Computed values

DFT (PBEsol) predicts that Cs2TlGaF6 [Fm-3m] has an enthalpy of formation of -2.6 eV per atom.

r2SCAN+rVV10 gives CsNaNi2F6 [Amm2] an enthalpy of formation of -2.6 eV per atom.

r2SCAN+rVV10 predicts that Ba8Bi4H2O [I4/mmm] has an enthalpy of formation of -1.4 eV per atom.

r2SCAN+U+rVV10 predicts that MnO(OH) [Cmc21] has an enthalpy of formation of -1.7 eV per atom. In experiments on MnO(OH) (monoclinic, P21/c), the formation enthalpy is -577 kJ/mol (298 K).

r2SCAN meta-GGA predicts that SrAuBi [P-6m2] has an enthalpy of formation of -0.8 eV per atom.

r2SCAN+rVV10 predicts that AgTeI [P4122] has an enthalpy of formation of -0.2 eV per atom.

DFT (PBEsol) gives TaBO4 [I41/amd] an enthalpy of formation of -2.8 eV per atom.

r2SCAN+rVV10 predicts that MgSe2 [Pnnm] has an enthalpy of formation of -1.0 eV per atom.

r2SCAN meta-GGA gives CuScS2 [P1] (without spin polarization) an enthalpy of formation of -1.5 eV per atom.

r2SCAN meta-GGA predicts that Li3Co2Ga4 [P-3m1] has an enthalpy of formation of -0.2 eV per atom.

DFT (PBE) predicts that MnCoNiAs [P4/nmm] has an enthalpy of formation of -0.1 eV per atom.

r2SCAN meta-GGA predicts that Sc3Al [P63/mmc] has an enthalpy of formation of -0.3 eV per atom.

r2SCAN+rVV10 predicts that Ta2VC2 [R-3m] has an enthalpy of formation of -0.6 eV per atom.

DFT (PBE) gives rutile PdF2 [P42/mnm] an enthalpy of formation of -1.1 eV per atom. Experimentally, it has a formation enthalpy of -495 kJ/mol (at 298 K, by solution calorimetry).

r2SCAN meta-GGA predicts that Tl2SrP4O12 [I-4] has an enthalpy of formation of -2.4 eV per atom.

r2SCAN meta-GGA predicts that SrCa2WO6 [P21] has an enthalpy of formation of -3.0 eV per atom.